defect chalcopyrite Hg2GeSe4 (I-4): theory against experiment

### Band gap
| source | value | notes |
|---|---|---|
| DFT-PBE | 0.41 eV | calculated |
| DFT-HSE06 | 1.29 eV | calculated |
| experiment | 1.17 eV | powder, UV-vis diffuse reflectance |

### Density
| source | value | notes |
|---|---|---|
| DFT-HSE06 | 6.84 g/cm³ | calculated |
| DFT-PBE | 6.64 g/cm³ | calculated |
| experiment | 7.2 g/cm³ | tetragonal, low-temperature modification, calculated from X-ray cell |

### Volume
| source | value | notes |
|---|---|---|
| DFT-HSE06 | 27.4 Å³/atom | calculated |
| DFT-PBE | 28.21 Å³/atom | calculated |
| experiment | 25.93 Å³/atom | diffraction |